First-principles data

tetragonal SrHfO3 (I4/mcm) was studied in GGA-PBE, where its E_f equals -3.32 eV per atom. In experiments on SrHfO3 (monoclinic), the formation enthalpy is -1783.6 kJ/mol, or -3.6972 eV/atom (298 K).
Mo2Ru6H3 (P-3m1) was studied in GGA-PBE, where its E_f equals -0.07 eV per atom.
Within r2SCAN+rVV10, tetragonal CdBaSi4S10 (I-4, tetragonal) is found to have a volume of 28.8 Å³ per atom.
hexagonal Cu2SrNaP2 (P63/mmc, hexagonal) was studied in r²SCAN, where its volume equals 19.8 Å³ per atom.
tetragonal TcCl2F2 (I-42m, tetragonal) was studied in r²SCAN, where its E_f equals -1.65 eV per atom.
Within r²SCAN, triclinic Mo3FeS4 (P-1, triclinic) is found to have an E_f of -0.71 eV per atom.
tetragonal CrSbO4 (I41md, tetragonal) was studied in GGA-PBE, where its net magnetization equals 0.00 μ_B/atom.
orthorhombic HgCa2As2 (Cmc21, orthorhombic) was studied in HSE, where its volume equals 25.5 Å³ per atom.
Within r2SCAN+rVV10, tetragonal TlSe (I4/mcm, tetragonal) is found to have a bulk modulus K of 31 GPa. Experimentally, TlSe (I4/mcm) has a bulk modulus of 26.8 GPa (TlSe type (TlSe I), polycrystal, 298 K, high-pressure X-ray diffraction).
tetragonal AuTi (P4/nmm, tetragonal) (non-spin-polarized) was studied in r²SCAN, where its shear modulus equals 29 GPa and its modulus of elasticity equals 81 GPa.
Within r2SCAN+rVV10, rhombohedral Ag2K3Te2Cl (R-3m, rhombohedral) is found to have a bulk modulus K of 26 GPa.
hexagonal YCl3 (P63/m, hexagonal) was studied in r2SCAN+rVV10, where its volume equals 23.5 Å³ per atom. In experiments on YCl3 (C2/m), the volume is 31.05 Å³/atom (diffraction).